First-principles data

Within DFT-PBEsol, BeCe2As2Te in P-6m2 is found to have a largest spin moment on one atom of 0.879 μB.

Within PET-OMat-S+D3(BJ) (machine-learned potential), Sn2Ti2S7Se in P3m1 is found to have a volume of 20.9 Å³/atom.

A 2D slab of bismuth sulfide (Bi2S3) (under an in-plane biaxial strain of +2%) was studied in DFT (LDA), where its electron affinity equals 5.80 eV.

Within DFT-PBEsol, rutile (TiO2) is found to have a mean electronic relative permittivity of 7.960 and a long-wavelength refractive index (mean over directions) of 2.821. Experiment gives it an electronic permittivity of 7.3 (rutile, square of refractive index) and a refractive index of 2.903 (rutile, at 589 nm, higher of two principal indices).

orthorhombic niobium ruthenium oxide (NbRuO4) in Cmmm was studied in DFT-r2SCAN (remark: doubtful: it includes the strain energy of another functional's geometry), where its energy of formation equals -2.05 eV/atom.

tetragonal intermetallic MoCu in P4/mmm was studied in DFT (LDA), where its volume equals 13.1 Å³/atom.

NaCl-type ScS (biaxially strained by +4.5% in the (111) plane) was studied in PET-OMat-S (machine-learned potential), where its volume equals 18.5 Å³/atom. When unstrained ScS (Fm-3m) is measured, the volume is 17.23 Å³/atom (diffraction).

trigonal titanium molybdenum nitride (TiMoN2) in P-3m1 was studied in PBE+SOC, where its computed band gap equals 0.00 eV.